Q: What does DFT-PBEsol give for ordered Ge1.25Si1.75C in Pm (under uniaxial strain of +2% in the [001] direction)?
A: The density of states N(E) averaged over approximately E_F ± 0.4 eV is 0.126 states/eV per atom, the strain energy is 2.848 meV atom⁻¹ and the applied uniaxial stress (σ > 0 for tension) is 3.100 GPa.

Task: estimate the r²SCAN+rVV10+SOC result for NbW3S4Se4 in Imm2 (+3% uniaxial strain along [001]).
Answer: density of states N(E) averaged over approximately E_F ± 0.4 eV 0.290 states/eV per atom

Task: estimate the SOGGA11 result for NaCuNiSe2 in Cm.
Answer: density of states N(E) averaged over approximately E_F ± 0.4 eV 0.823 states/eV per atom

Task: estimate the DFT (LDA) result for Ta4Ru2NiAl9 in P4mm (-3% (001) biaxial strain).
Answer: density of states N(E) averaged over approximately E_F ± 0.4 eV 0.634 states/eV per atom

Q: What does rev-vdW-DF2 give for ordered Hf0.75Zr0.25Se0.75Te1.25 in P3m1 (at p = 4 GPa)?
A: The density of states N(E) averaged over approximately E_F ± 0.4 eV is 0.297 states/eV per atom.

Task: estimate the rVV10 result for Ge2SbTe2Se in Pm.
Answer: density of states N(E) averaged over approximately E_F ± 0.4 eV 0.268 states/eV per atom, Voigt–Reuss–Hill shear modulus 10.77 GPa, polycrystalline Young's modulus (Hill) 28.06 GPa and Poisson's ratio (Voigt–Reuss–Hill average) 0.303

Q: What does mBEEF give for Ga2Al4N3As3 in Cm (under uniaxial strain of +1% in the [010] direction)?
A: The density of states N(E) averaged over approximately E_F ± 0.4 eV is 0.064 states/eV per atom.

Q: What does vdW-DF-cx give for Al2TaC2 in C2/c?
A: The density of states N(E) averaged over approximately E_F ± 0.4 eV is 0.275 states/eV per atom.

Task: estimate the DFT-r2SCAN result for Ba2Mg6PbSi2 in Cm (on the lattice of Ba2Mg6Si2Ge).
Answer: density of states N(E) averaged over approximately E_F ± 0.4 eV 0.352 states/eV per atom

Task: estimate the mBEEF result for UPdAs2 in P4/nmm.
Answer: density of states N(E) averaged over approximately E_F ± 0.4 eV 1.399 states/eV per atom and largest single-site spin moment (m_max) 1.780 μB
In the lab, it shows an ordered moment of 1.69 μB (for U, 8.7 K, neutron diffraction).

Task: estimate the DFT-r2SCAN result for Ta3TiO8 in I-42m.
Answer: density of states N(E) averaged over approximately E_F ± 0.4 eV 0.360 states/eV per atom, degree of spin polarisation around E_F 95.49 % and largest single-site spin moment (m_max) 1.136 μB

Q: What does vdW-DF3-opt2 give for Au8Ba2Bi3As in Pm?
A: The density of states N(E) averaged over approximately E_F ± 0.4 eV is 0.314 states/eV per atom.

Task: estimate the DFT-HSE06 result for Ru6Co4CuNi in P3m1.
Answer: density of states N(E) averaged over approximately E_F ± 0.4 eV 0.458 states/eV per atom, degree of spin polarisation around E_F -4.44 % and largest single-site spin moment (m_max) 2.240 μB

Task: estimate the HSE06+D3(BJ) result for PtSn2Nb2S10 in P-3m1 (at p = 4 GPa).
Answer: density of states N(E) averaged over approximately E_F ± 0.4 eV 0.199 states/eV per atom

Task: estimate the vdW-DF-cx result for Pd12AuSn3 in P4/mmm.
Answer: density of states N(E) averaged over approximately E_F ± 0.4 eV 0.726 states/eV per atom

Task: estimate the DFT-HSE06 result for La2Pt8NiPd in P6/mmm (+2% biaxial strain in (10-10), no Poisson relaxation).
Answer: density of states N(E) averaged over approximately E_F ± 0.4 eV 0.559 states/eV per atom